DFT results

trigonal Ni4Ag5Sn3 in No. 156, under an applied pressure of 4.5 GPa by DFT (PBEsol) -> lattice constant a 4.382 angstrom, unit cell dimension c 10.90 angstrom, volumetric mass density 10.36 g/cc, mean nearest-neighbour (NN) spacing 2.596 angstrom, minimum distance from Ag to its nearest neighbors 2.572 angstrom, longest Ag–X distance (X = first-shell neighbor) 3.416 angstrom
hexagonal ordered SrZn2.5Cd2.5 in No. 187 by DFT (PBE) -> volumetric mass density 6.477 g/cc, mean nearest-neighbour (NN) spacing 2.868 angstrom, lattice constant a 5.908 angstrom, unit cell dimension c 9.025 angstrom, mean first-shell distance ⟨R⟩ for the Zn site 2.820 angstrom
half-Heusler LuNiSb in F-43m by DFT (r2SCAN) -> average volume per atom 20.1 Å³/atom [observed: volume 20.04 Å³/atom (diffraction)]
WSeTe, 2D sheet by DFT (PBE) -> mean nearest-neighbour (NN) spacing 2.620 angstrom, thickness d from the bottommost to the topmost atom 3.499 angstrom, lattice constant a 3.438 angstrom, average nearest-neighbor distance at the 6-coordinate W site 2.647 angstrom
orthorhombic VWN2 in No. 25 by DFT (r2SCAN) -> longest V–X distance (X = first-shell neighbor) 2.117 angstrom
wurtzite indium nitride by DFT (LDA) -> c44 49.48 GPa, Voigt-Reuss-Hill Poisson ratio ν_VRH 0.327, Vickers hardness (empirical model) 8.528 GPa, polycrystalline longitudinal sound velocity 5.600 km/s, polycrystalline transverse sound velocity 2.840 km/s, ΘD (elastic) 381.9 K [observed: Knoop hardness 1140 kgf/mm² (wurtzite), Debye temperature 660 K (298 K); InN (P63mc): C44 55 GPa (film, grazing-incidence inelastic x-ray scattering)]
RuNiSi2 in P21, +1.6% uniaxial strain along [001] by DFT (PBEsol) -> longest Si–X distance (X = first-shell neighbor) 2.923 angstrom, mean lateral strain ε_lat -0.488 %
cubic potassium chloride (KCl) in No. 225, under an applied pressure of 3 GPa by r2SCAN+D3(BJ) -> harmonic average of the effective mass of holes over crystal directions 1.441 m0
trigonal HfMoN2 in No. 164 by DFT (LDA) -> E_f -1.25 eV per atom
orthorhombic Sn3SSe2 in No. 65, strained +1.2% in shear between [100] and [001] by SevenNet-l3i5 (machine-learned potential) -> strain energy per atom 0.148 meV atom⁻¹, shearing stress 0.147 GPa
fcc antimony in No. 225 by PBE+SOC -> near-Fermi-level density of states (DOS, window half-width ≈ 0.2 eV) 0.665 states/eV per atom, mean carrier speed at the Fermi energy 14.19 10⁵ m/s
cubic perovskite lead titanate, under an applied pressure of 10 GPa by DFT (PBEsol) -> theoretical band-gap energy 1.52 eV